orthorhombic CaTiO3: theory against experiment

Bulk modulus. Calculations give 191 GPa with r2SCAN meta-GGA, 191 GPa with the RPA on the bulk modulus (on r²SCAN's orbitals), 184.4 GPa with MACE-MPA-0+D3(BJ) (machine-learned potential), 186 GPa with DFT (PBEsol), 190 GPa with r²SCAN+U, 190.4 GPa with AFQMC on the volume (with the RPA's size correction), 194 GPa with HSE06 hybrid DFT, 194 GPa with r²SCAN+U+rVV10, 195 GPa with r²SCAN+rVV10 and 183.2 GPa with rigid-ion Morse (force field). In the lab it is 176 GPa and 171 GPa (high-pressure diffraction).

Shear modulus. Calculations give 114 GPa with r²SCAN+rVV10, 101.9 GPa with rigid-ion Morse (force field), 114 GPa with r²SCAN+U+rVV10, 108 GPa with DFT (PBEsol), 116 GPa with HSE06 hybrid DFT, 103.5 GPa with MACE-MPA-0+D3(BJ) (machine-learned potential), 113 GPa with r²SCAN+U and 113 GPa with r2SCAN meta-GGA. In the lab it is 104 GPa (perovskite, isotropic aggregate) and 105.5 GPa (polycrystal, pulse-echo ultrasonics).

Formation energy. Calculations give -3.455 eV/atom with r²SCAN+U, -3.297 eV/atom with PBE0, -3.298 eV/atom with MACE-MPA-0 (machine-learned potential), -3.385 eV/atom with HSEsol, -3.391 eV/atom with MACE-MPA-0+D3(BJ) (machine-learned potential), -3.447 eV/atom with r2SCAN meta-GGA, -3.274 eV/atom with HSE06 hybrid DFT, -3.375 eV/atom with HSE06+D3, -3.146 eV/atom with SevenNet-l3i5 (machine-learned potential), -3.22 eV/atom with BEEF-vdW, -3.283 eV/atom with DFT (PBEsol), -3.142 eV/atom with DFT (PBE), -3.474 eV/atom with r²SCANh and -3.472 eV/atom with r²SCAN+U+rVV10. Experiment gives -1658.5 kJ/mol, or -3.4379 eV/atom (formation enthalpy, 298 K) and -1658.5 kJ/mol, or -3.4379 eV/atom (formation enthalpy, perovskite, 298 K).

Lattice thermal conductivity at 300 K. Calculations give 3.01 W/(m K) with Boltzmann equation in the hybrid HSE06, by the Boltzmann equation in HSE06, 3.19 W/(m K) with Boltzmann equation in r²SCAN, 3.01 W/(m K) with Boltzmann equation in the hybrid HSE06, 4.52 W/(m K) with Boltzmann equation in PET-MAD, on a structure that the potential relaxed and DFT didn't, by the Boltzmann equation in a learned potential and 3.27 W/(m K) with Boltzmann equation in PBEsol. In the lab it is 0.0439 W/(cm K), or 4.39 W/(m K) (thermal conductivity, 335.2 K).

Electronic dielectric constant. Calculations give 6.285 with DFT (PBEsol), 5.23 with r²SCANh, 5.04 with HSE06, on the structure from r²SCANh, 5.64 with r²SCAN, on the structure from r²SCAN, 5.01 with HSE06, on the structure from r²SCAN+rVV10, 5.01 with HSE06 hybrid DFT, 4.98 with r²SCAN shifted to the HSE06 gap, 4.98 with r²SCAN with independent particles and HSE06's gap, 5.64 with r2SCAN meta-GGA, 5.05 with HSE06, on the structure from r²SCAN and 4.97 with PBE0. Experiment gives 6 (square of refractive index), 6.3 (perovskite) and 5.7 (single crystal, infrared reflectivity fit).

Volume. Calculations give 11.3 Å³/atom with mBEEF, 11.09 Å³/atom with r²SCAN+U+rVV10, 11.21 Å³/atom with MACE-MPA-0+D3(BJ) (machine-learned potential), 11.23 Å³/atom with Hartree-Fock, 10.73 Å³/atom with DFT-LDA, 10.78 Å³/atom with PET-OMAD-S+D3(BJ) (machine-learned potential), 11.14 Å³/atom with r²SCAN+SOC, 11.03 Å³/atom with DFT (PBEsol), 11.07 Å³/atom with HSE06 hybrid DFT, 11.14 Å³/atom with r2SCAN meta-GGA, 11.07 Å³/atom with PBE0, 11.46 Å³/atom with MACE-MPA-0 (machine-learned potential), 11.39 Å³/atom with DFT (PBE) and 11.63 Å³/atom with revPBE. Measurements give 11.17 Å³/atom (298 K, diffraction) and 11.18 Å³/atom (diffraction).